DFT results

| formula | space group | case | measured | functional | cell volume per atom [Å3/atom] |
|---|---|---|---|---|---|
| Ta3Te2 | I4/mmm | - | - | r2SCAN+rVV10 | 22.3 |
| D019 WIr3 | P63/mmc | - | volume 14.35 Å³/atom (diffraction) | r2SCAN meta-GGA | 14.4 |
| Fe0.25Al0.75F3 | R-3c | random alloy | - | r2SCAN+U | 11.2 |
| Pb₀.₅Sn₀.₅O | P4/nmm, tetragonal | random-alloy phase | - | r2SCAN+rVV10 | 18.6 |
| ScCo0.25Pt0.75Si | Pnma | random alloy | - | r2SCAN meta-GGA | 16.1 |
| Sc2Se3 | Fddd | - | - | r2SCAN meta-GGA | 24.2 |
| Sn₂P₂S₆ | C2/m, monoclinic | - | Sn2P2S6 (P21/c): volume 22.66 Å³/atom (diffraction) | r2SCAN+rVV10 | 25.5 |
| AuPS₂ | Pm, monoclinic | - | - | r2SCAN+rVV10 | 21.9 |